DFT results

| Formula | Symmetry | System | Functional | Result | experiment |
|---|---|---|---|---|---|
| CrMnAs2 | Pmn21 | - | DFT (r2SCAN) | density of states within about 0.4 eV of the Fermi level 0.565 states/eV per atom; spin polarisation near the Fermi level -22.23 %; largest spin moment on one atom 2.545 μB | - |
| NaAgCdS2 | P3m1 | - | DFT (r2SCAN) | volume 21.7 Å³ per atom | - |
| Cu<sub>3</sub>In | P6<sub>3</sub>/mmc | - | PBEsol+D3 | density of states within about 0.4 eV of the Fermi level 0.311 states/eV per atom | - |
| Nb<sub>2</sub>Ta<sub>2</sub>AlGa | P-6m2 | superlattice with 1/1 periodicity | vdW-DF-cx | computed band gap 0.00 eV | - |
| Cr8InGa | P4/n | 2 + 2 superlattice | DFT (r2SCAN) | energy of formation 0.36 eV per atom | - |
| WPt<sub>2</sub>Co | Ama2 | - | PBEsol+DMFT | largest lasting moment of a d shell in the paramagnet 0.492 μB; largest instantaneous moment of a d shell 1.537 μB; mass enhancement of the quasiparticles 1.513 | - |
| ZrNbVMn | Pmma | 2 + 2 superlattice | DFT (r2SCAN) | density 7.501 g/cm³; mean distance to the nearest neighbour 2.600 Å; lattice constant a 4.253 Å; lattice constant b 7.116 Å; lattice constant c 8.486 Å; mean distance from Nb to its 13 nearest neighbours 2.897 Å | - |
| CeIrSi | I41md | - | optB86b-vdW | computed band gap 0.00 eV | - |
| TiMgGa | P6<sub>3</sub>/mmc | - | hybrid DFT (HSE06) | bulk modulus 93 GPa | - |
| SrPt<sub>2</sub>Sb<sub>2</sub> | P4/nmm | - | DFT-PBEsol | energy of formation -0.77 eV per atom | - |
| zirconium silicate | I4<sub>1</sub>/amd | - | DFT (r2SCAN) | volume 11.0 Å³ per atom | volume = 10.90 Å³/atom (diffraction) |
| Ba<sub>2</sub>MoWO<sub>8</sub> | I-4 | superlattice with 1/1 periodicity | DFT-PBEsol | mean electron mass 1.80 electron masses | - |